Calculated properties

When Ga4PAs3 in Amm2 is calculated with DFT-PBEsol, the enthalpy of formation is -0.33 eV atom⁻¹.
When TiReS2Se2 in P3m1 is calculated with DFT-r2SCAN (remark: doubtful: it includes the strain energy of another functional's geometry), the enthalpy of formation is -0.73 eV atom⁻¹.
When WTiO4 in Cmmm is calculated with DFT-r2SCAN (remark: doubtful: it includes the strain energy of another functional's geometry), the enthalpy of formation is -2.62 eV atom⁻¹.
When MnPtSe2 in P-3m1 is calculated with DFT-PBE, the enthalpy of formation is -0.19 eV atom⁻¹.
We ran DFT (LDA) on SnSi6C7 in I-4m2 (remark: doubtful: it includes the strain energy of another functional's geometry) and found that its enthalpy of formation is -0.06 eV atom⁻¹.
When Sn4Se5Te3 in Cm is calculated with PBE+D3(BJ), the enthalpy of formation is -0.15 eV atom⁻¹.
When BeAu4O6 in R-3m is calculated with optB88-vdW, the enthalpy of formation is -0.47 eV atom⁻¹.
We ran DFT-PBEsol on Sr3GeTe in P3m1 and found that its enthalpy of formation is -0.82 eV atom⁻¹.
We ran SCAN on Sn2Mo3Ge5 in I-4m2 and found that its enthalpy of formation is 0.57 eV atom⁻¹.
We ran WC on RbBiTe2 in P63/mmc and found that its enthalpy of formation is -0.66 eV atom⁻¹.
When NiCuAl3 in I4mm is calculated with DFT-PBEsol, the enthalpy of formation is -0.31 eV atom⁻¹.
When HfZrS4 in P-4m2 is calculated with rev-vdW-DF2 (remark: doubtful: it includes the strain energy of another functional's geometry), the enthalpy of formation is -1.50 eV atom⁻¹.
We ran revPBE on ZrTi3Si2Ge2 in Pm (remark: doubtful: it includes the strain energy of another functional's geometry) and found that its enthalpy of formation is -0.69 eV atom⁻¹.
When BaSnF6 in R-3 is calculated with DFT-PBE, the enthalpy of formation is -3.07 eV atom⁻¹.
When Ni2CoPd in P-6m2 is calculated with SevenNet-0 (machine-learned potential), the enthalpy of formation is 0.07 eV atom⁻¹.
When SnO2 in Fd-3m is calculated with WC (remark: doubtful: it includes the strain energy of another functional's geometry), the enthalpy of formation is -1.23 eV atom⁻¹. Experimentally, SnO2 (tetragonal, P42/mnm) has a formation enthalpy of -580.7 kJ/mol (298 K).
We ran DFT-PBE on Heusler FeCo2Ge (remark: doubtful: it includes the strain energy of another functional's geometry) and found that its enthalpy of formation is -0.12 eV atom⁻¹. In experiments on it, the formation enthalpy is -46.39 kJ/mol (powder, 298 K, high-temperature direct synthesis calorimetry).
We ran DFT-PBEsol on CPb9 in I-4 and found that its enthalpy of formation is 0.43 eV atom⁻¹.
When GaAlAsBi in I212121 is calculated with PET-OMAD-S (machine-learned potential), the enthalpy of formation is -0.11 eV atom⁻¹.
When SnC7 in R3 is calculated with DFT-PBE, the enthalpy of formation is 1.43 eV atom⁻¹.
When wurtzite GaP is calculated with DFT (LDA), the enthalpy of formation is -0.41 eV atom⁻¹. Experimentally, GaP (F-43m) has a formation enthalpy of -103.2 kJ/mol, or -0.5348 eV/atom (298 K, tin solution calorimetry).
When Na2SbNbO6 in R-3 is calculated with r2SCAN+rVV10, the enthalpy of formation is -2.29 eV atom⁻¹.
We ran rev-vdW-DF2 on PdSb2S6 in C2/m and found that its enthalpy of formation is -0.22 eV atom⁻¹.
We ran PET-MAD-S 1.6+D3(BJ) (machine-learned potential) on YInAlN3 in P3m1 and found that its enthalpy of formation is -1.05 eV atom⁻¹.
We ran MACE-MPA-0 (machine-learned potential) on YScSi2O7 in C2/m and found that its enthalpy of formation is -3.36 eV atom⁻¹.
We ran DFT-PBEsol on Ta3SbO10 in Pmm2 (remark: doubtful: it includes the strain energy of another functional's geometry) and found that its enthalpy of formation is -2.45 eV atom⁻¹.
We ran DFT (LDA) on RbLaAl2Ge2 in Pmm2 (remark: doubtful: it includes the strain energy of another functional's geometry) and found that its enthalpy of formation is -0.28 eV atom⁻¹.
When high-temperature clinoenstatite (MgSiO3) is calculated with DFT (LDA), the enthalpy of formation is -3.19 eV atom⁻¹. Experiment gives MgSiO3 (enstatite, Pbca) a formation enthalpy of -1545.6 kJ/mol, or -3.2038 eV/atom (298 K, assessed for consistency with phase equilibria).
We ran DFT-PBE on In2GeSiO7 in Cm (remark: doubtful: it includes the strain energy of another functional's geometry) and found that its enthalpy of formation is -1.88 eV atom⁻¹.
We ran DFT-r2SCAN on PbSrTi2O6 in P-6m2 and found that its enthalpy of formation is -2.76 eV atom⁻¹.
When Ti2PbCN2 in P3m1 is calculated with PET-OMat-S (machine-learned potential), the enthalpy of formation is -0.55 eV atom⁻¹.
We ran PBE+U on Ba2Mn2O5 in Ima2 and found that its enthalpy of formation is -2.49 eV atom⁻¹.